Calculated properties

- CuO (space group P42/mmc): DFT (PBE) D(E) averaged from about 0.2 eV below to about 0.2 eV above E$_F$ 0.546 states/eV per atom, average electron speed at the Fermi level 3.043 10⁵ m/s
- PtCu$_5$ intermetallic (space group C2/m, #12): vdW-DF D(E) averaged from about 0.2 eV below to about 0.2 eV above E$_F$ 0.318 states/eV per atom
- CoCu intermetallic (space group R$\bar{3}$m, #166): optB88-vdW D(E) averaged from about 0.2 eV below to about 0.2 eV above E$_F$ 0.993 states/eV per atom, average electron speed at the Fermi level 3.388 10⁵ m/s, spin polarization near the Fermi level -65.62 %, maximum local spin moment 1.541 Bohr magnetons
- lanthanum rhodium germanide (LaRhGe$_3$) (space group I4mm, #107), +3% (110) biaxial strain: optB88-vdW D(E) averaged from about 0.2 eV below to about 0.2 eV above E$_F$ 0.315 states/eV per atom, E$_{strain}$ 16.88 meV per atom, average of the two in-plane principal stresses (tension taken as positive) 4.150 GPa
- molybdenum vanadium sulfide (MoVS$_4$) (space group P$\bar{6}$m2, #187), uniaxial [1$\bar{1}$00] strain of +2%, laterally clamped: PBE+D3(BJ) D(E) averaged from about 0.2 eV below to about 0.2 eV above E$_F$ 0.301 states/eV per atom, spin polarization near the Fermi level -43.08 %, maximum local spin moment 0.723 Bohr magnetons, E$_{strain}$ 4.094 meV per atom, σ (uniaxial, tension positive) 3.977 GPa
- FeNiP2Br2 (space group Pm): vdW-DF-C09 D(E) averaged from about 0.2 eV below to about 0.2 eV above E$_F$ 0.520 states/eV per atom
- FeCo$_3$ intermetallic (space group Cmmm, #65), -1.2% (001) biaxial strain: DFT (PBEsol) (remark: doubtful) D(E) averaged from about 0.2 eV below to about 0.2 eV above E$_F$ 0.997 states/eV per atom, spin polarization near the Fermi level -63.74 %
- TiSn2 (space group I4/mcm), on the lattice of MnSn2: DFT (PBE) D(E) averaged from about 0.2 eV below to about 0.2 eV above E$_F$ 0.821 states/eV per atom
- TiMoSe4 (space group P-6m2): PBE+D3(BJ) (remark: doubtful) D(E) averaged from about 0.2 eV below to about 0.2 eV above E$_F$ 0.229 states/eV per atom
- YZn$_5$ intermetallic (space group P6/mmm, #191): DFT (PBEsol) D(E) averaged from about 0.2 eV below to about 0.2 eV above E$_F$ 0.317 states/eV per atom, melting point 1079 K
- LiRhPtBi (space group F-43m): DFT (PBEsol) D(E) averaged from about 0.2 eV below to about 0.2 eV above E$_F$ 0.882 states/eV per atom, average electron speed at the Fermi level 2.816 10⁵ m/s
- rhombohedral Bi, -0.75% (0001) biaxial strain: DFT (PBEsol) (remark: doubtful: the k-mesh, or the interpolation on it, may be too coarse) D(E) averaged from about 0.2 eV below to about 0.2 eV above E$_F$ 0.053 states/eV per atom
- tin zinc selenide (SnZnSe$_2$) (space group R$\bar{3}$m, #166): MS2 D(E) averaged from about 0.2 eV below to about 0.2 eV above E$_F$ 0.133 states/eV per atom
- fcc Au, +1.5% (001) biaxial strain: r2SCAN meta-GGA D(E) averaged from about 0.2 eV below to about 0.2 eV above E$_F$ 0.273 states/eV per atom, average electron speed at the Fermi level 14.25 10⁵ m/s
- B1 FeO: LDA (VWN) D(E) averaged from about 0.2 eV below to about 0.2 eV above E$_F$ 0.699 states/eV per atom, spin polarization near the Fermi level -94.41 %, maximum local spin moment 3.572 Bohr magnetons [measured: ordered moment 4.03 μB (for Fe, for the composition Fe₀.₉₉O, at 8 K, by neutron diffraction, on a powder)]
- Ni (space group Fm-3m), at 12 GPa: DFT-LDA D(E) averaged from about 0.2 eV below to about 0.2 eV above E$_F$ 1.609 states/eV per atom, average electron speed at the Fermi level 2.919 10⁵ m/s, spin polarization near the Fermi level -77.67 %, maximum local spin moment 0.620 Bohr magnetons, isotropically averaged Drude plasma energy 7.421 eV, directionally averaged resistivity–mean free path product 3.716 10⁻¹⁶ Ω m² [measured: Ni (Fm-3m): product of resistivity and mean free path 18.3 10⁻¹⁶ Ω m² (film, 295 K, by Fuchs' model, Fuchs-Sondheimer fit of resistivity against thickness); Ni (Fm-3m) at ambient pressure: ordered moment 0.6 μB (for Ni, reduced to saturation at 0 K), plasma energy 4.88 eV (Drude fit by eye to infrared optical constants)]
- ε-W$_2$C, (0001) plane strained biaxially by -2.25%, remaining dimensions unchanged: DFT (PBEsol) D(E) averaged from about 0.2 eV below to about 0.2 eV above E$_F$ 0.555 states/eV per atom, E$_{strain}$ 32.73 meV per atom, average of the two in-plane principal stresses (tension taken as positive) -19.78 GPa
- Fe$_2$CoPdNi$_4$ intermetallic (space group Pmmm, #47): PW91 D(E) averaged from about 0.2 eV below to about 0.2 eV above E$_F$ 0.620 states/eV per atom, spin polarization near the Fermi level -51.37 %, maximum local spin moment 2.853 Bohr magnetons
- Y4AgHg2In (space group R-3m): DFT (PBEsol) D(E) averaged from about 0.2 eV below to about 0.2 eV above E$_F$ 1.042 states/eV per atom
- RuSn$_2$ intermetallic (space group I4/mcm, #140), under 5 GPa: r2SCAN meta-GGA D(E) averaged from about 0.2 eV below to about 0.2 eV above E$_F$ 0.574 states/eV per atom
- tantalum tungsten nitride (TaW$_3$N$_4$) (space group Amm2, #38): r2SCAN meta-GGA D(E) averaged from about 0.2 eV below to about 0.2 eV above E$_F$ 0.438 states/eV per atom
- chromium silicide (Cr$_3$Si) (space group Fm$\bar{3}$m, #225), +2% (110) biaxial strain: revPBE (remark: doubtful) D(E) averaged from about 0.2 eV below to about 0.2 eV above E$_F$ 0.619 states/eV per atom, average electron speed at the Fermi level 2.565 10⁵ m/s, spin polarization near the Fermi level -55.40 %, maximum local spin moment 1.415 Bohr magnetons
- fluorite-type PtSn$_2$: DFT (PBE) D(E) averaged from about 0.2 eV below to about 0.2 eV above E$_F$ 0.356 states/eV per atom, average electron speed at the Fermi level 9.086 10⁵ m/s
- Ru$_2$Co$_3$Ni$_5$ intermetallic (space group P$\bar{6}$m2, #187): DFT (PBE) D(E) averaged from about 0.2 eV below to about 0.2 eV above E$_F$ 1.573 states/eV per atom, spin polarization near the Fermi level -51.74 %, maximum local spin moment 1.509 Bohr magnetons
- hcp Mg (space group P63/mmc): PBE+D3 (remark: doubtful) D(E) averaged from about 0.2 eV below to about 0.2 eV above E$_F$ 0.331 states/eV per atom
- gold oxide (AuO$_2$) (space group P4$_2$/mnm, #136): DFT (PBEsol) D(E) averaged from about 0.2 eV below to about 0.2 eV above E$_F$ 0.365 states/eV per atom
- 3C-Ag: DFT (PBE) D(E) averaged from about 0.2 eV below to about 0.2 eV above E$_F$ 0.262 states/eV per atom, average electron speed at the Fermi level 14.26 10⁵ m/s, arithmetic mean of the Voigt and Reuss shear moduli 28.48 GPa, modulus of elasticity (Hill average) 77.49 GPa, C11 112.6 GPa, C12 82.46 GPa [measured: shear modulus 28 GPa (fcc), Young's modulus 81 GPa, C11 130.5 GPa (A1, single crystal, 77 K, adiabatic), C12 93.4 GPa (single crystal, 293 K)]
- Ni$_5$Ga$_2$Al$_3$ intermetallic (space group P4/mmm, #123): r2SCAN meta-GGA D(E) averaged from about 0.2 eV below to about 0.2 eV above E$_F$ 0.404 states/eV per atom
- YNiAl intermetallic (space group P$\bar{6}$2m, #189): DFT (PBEsol) D(E) averaged from about 0.2 eV below to about 0.2 eV above E$_F$ 0.774 states/eV per atom
- Au$_2$In intermetallic (space group I4/mmm, #139): r2SCAN meta-GGA D(E) averaged from about 0.2 eV below to about 0.2 eV above E$_F$ 0.311 states/eV per atom
- Hf$_3$BC$_2$ (space group I4/mmm, #139), under 16 GPa: DFT (PBE) D(E) averaged from about 0.2 eV below to about 0.2 eV above E$_F$ 0.256 states/eV per atom
- C40 HfSn$_2$, +2.4% (0001) biaxial strain: r2SCAN meta-GGA D(E) averaged from about 0.2 eV below to about 0.2 eV above E$_F$ 0.412 states/eV per atom, average of the two in-plane principal stresses (tension taken as positive) 4.806 GPa